Simulation summary

crystal  symmetry  system  functional  remark  ε_s  experiment
rock-salt silver chloride  #225  +1.6% [001] uniaxial strain  PBE  -  16  unstrained AgCl (Fm-3m): static permittivity 11.2 (298 K)
BN  F-43m  at 4.5 GPa  PBE  -  7  BN (F-43m) at ambient pressure: static permittivity 7.1 (300 K, infrared reflectivity)
wurtzite aluminum phosphide  -  -  PBE  -  11  AlP (F-43m): static permittivity 9.8 (300 K)
ZnO  P42/mnm  -  PBE  doubtful  11  ZnO (P63mc): static permittivity 8.33
TiGeO4  #14  -4.5% [100] uniaxial strain  PBEsol  doubtful  126  -
α-silver orthovanadate  -  (001)-plane biaxial strain: -0.75%  PBEsol  doubtful  12  unstrained Ag3VO4 (C2/c): static permittivity 13 (polycrystal, 92% dense, 298 K, AC impedance spectroscopy)
potassium bifluoride (KHF2)  #140  (110)-plane biaxial strain: -2.4%  LDA  -  5  -
BIBO (bismuth triborate)  -  -2.4% [001] uniaxial strain  r²SCAN  -  9  unstrained BiB3O6 (α, C2): static permittivity 13.8 (single crystal, 298 K, component eps33, constant stress)